According to PBE+D3(BJ), delta-GaSe (P6_3mc) (+1.5% biaxial strain in the (0001) plane) has a reciprocal of the direction-averaged inverse hole effective mass of 0.151 m₀, a strain-induced change in total energy of 3.380 meV atom⁻¹ and an average in-plane stress (tensile positive) of 1.567 GPa. When GaSe (P63mc) is measured, the hole mass is 2.16 m_e (film, 1 layer, in the basal plane, room-temperature ARPES).
At the SCAN level, CrO (P4_2/mmc) (-1.6% biaxial strain in the (001) plane) (remark: doubtful) shows a reciprocal of the direction-averaged inverse hole effective mass of 2.346 m₀.